Calculated properties

PtTiSi$_{2}$ (space group Pmmm, orthorhombic) ([010] axis strained by -3%, remaining dimensions unchanged) was studied in LAK, where its DOS near E$_{F}$ (about ±0.2 eV) equals 0.522 states/eV per atom, its mean carrier speed at the Fermi energy equals 5.090 10⁵ m/s, its E$_{strain}$ equals 9.621 meV atom⁻¹ and its applied uniaxial stress (σ > 0 for tension) equals -7.411 GPa.
AlCu$_{2}$Ti (space group P6$_{3}$/mmc, hexagonal) (ε$_{biax}$ = +0.75% in the (0001) plane) was studied in r2SCAN, where its cell parameter a equals 4.139 Å, its c equals 7.567 Å, its ρ$_{calc}$ equals 5.974 g cm⁻³, its mean distance to the closest neighbouring atom equals 2.483 Å, its shortest center-to-vertex distance in the Al coordination polyhedron equals 2.482 Å and its first-shell Al bond distance (max.) equals 2.482 Å.
Within r2SCAN, In$_{2}$AlPdRh$_{2}$Zr$_{3}$ (space group Amm2, orthorhombic) (+2% biaxial strain in (001), no Poisson relaxation) is found to have a mean distance to the closest neighbouring atom of 2.691 Å, a shortest center-to-vertex distance in the Al coordination polyhedron of 2.528 Å and a first-shell Al bond distance (max.) of 3.146 Å.
A15 AuV$_{3}$ was studied in OFR2, where its volume per atom equals 14.0 Å3/atom. Experiment gives AuV3 (Pm-3m) a volume of 15.57 Å³/atom (diffraction).